Simulation summary

SevenNet-0 (machine-learned potential) run on rhombohedral BiFeO3, +0.75% biaxial strain in the (0001) plane finished: energy relative to the unstrained cell = 0.973 meV/atom, mean in-plane stress, positive in tension = 1.598 GPa
vdW-DF-cx run on HfSnS2Se2, two-dimensional crystal finished: work function = 6.0 eV
SevenNet-0+D3(BJ) (machine-learned potential) run on BaFCl in F-43m, at 4 GPa finished: volume = 24 Å³ per atom; vs experimental value: BaFCl (P4/nmm) at ambient pressure: volume 23.56 Å³/atom (diffraction)
PBE run on tungsten tantalum molybdenum phosphide (W2TaMoP4) in P-6m2 finished: lattice constant a = 3.257 Å, lattice constant c = 25.98 Å, density = 10.70 g/cm³, mean distance to the nearest neighbour = 2.476 Å
r2SCAN run on cadmium chloride (CdCl2) in P42/mnm finished: hole mass (harmonic mean over directions) = 1.708 m_e
PBE run on SnWO5 in Pmn21, +1.5% uniaxial strain along [100] finished: longest distance from Sn to its first shell of neighbours = 2.128 Å, mean transverse strain = -0.485 %
PBE0+D3(BJ)-ATM run on Sr3Zr2TiO9 in Cmmm, +2.25% shear strain between [010] and [100] finished: calculated band gap = 4.9 eV
PBE run on aluminum phosphide (AlP) in P63/mmc finished: volume = 20 Å³ per atom